crystal  space group  case  functional  theoretical VBM–CBM gap [eV]  expt.
ScLiSeTe  #156  -  DD-PBE0  1.7  -
CdZn3Pb2O6  #5  -  HISS+SOC  2.8  -
hexagonal InNi3  -  +1.5% biaxial strain in the (11-20) plane  r2SCAN meta-GGA  0.0  unstrained InNi3 (P63/mmc): band gap 0 eV (a metal, no gap)
Mg3Zn2S5  R-3m  -  DFT (PBEsol)  1.4  -
HfNb2TaN4  #25  -  HSE06 hybrid DFT  0.0  -
LuYH4  #123  1 + 1 superlattice  r2SCAN meta-GGA  0.0  -
HgCuAgGeS4  #82  -  DFT (PBEsol)  0.0  -
rock-salt NaCl  -  -  GLLB-SC  9.5  band gap 8.5 eV (rock-salt, approximate)
Hg4MgO5  #87  -  HSE06 hybrid DFT  0.0  -
AlGaNP  #156  +3% uniaxial strain along [0001]  DFT (PBEsol)  0.0  -
Bi3CdN  #221  -  TM  0.0  -
Ga4P3As  #156  -  HSE06 hybrid DFT  1.8  GaP0.75As0.25 (alloy, F-43m): band gap 2.12 eV (300 K, indirect, single-crystal epitaxial film, optical measurement)
CdZn2Sc3  #123  -  HSE06 hybrid DFT  0.0  -
Zn5CdS4Se2  #156  at 1 GPa  DFT (PBEsol)  1.4  -
CdPb2I6  #162  -0.75% biaxial strain in the (0001) plane  r2SCAN-L  2.6  -
ZrTiGe2O8  Immm  -  r2SCAN meta-GGA  1.9  -
Lu3AlC  Pm-3m  on the lattice of Sc3AlC  WC  0.0  -
CH4  C2/c  at 8 GPa  DD-r2SCANH  12.2  -
PdCs2Te2  #71  -  HSE06 hybrid DFT  1.3  -
Sc2RbCl7  #65  +3% biaxial strain in the (001) plane  GW (G₀W₀@HSE06)  5.5  -
orthorhombic perovskite ScLaO3  -  +1.6% biaxial strain in the (001) plane, other dimensions held  SCAN+rVV10  4.5  unstrained ScLaO3 (Pnma): band gap 6.0 eV (onset of optical conductivity)
Ti2Ta2GeSi  #99  +0.75% shear strain between [110] and [001]  HSE06 hybrid DFT  0.0  -
IrCaGe3  #107  -  SG4  0.0  -
Mo2Ru3Nb4  #164  -  HISS+SOC  0.0  -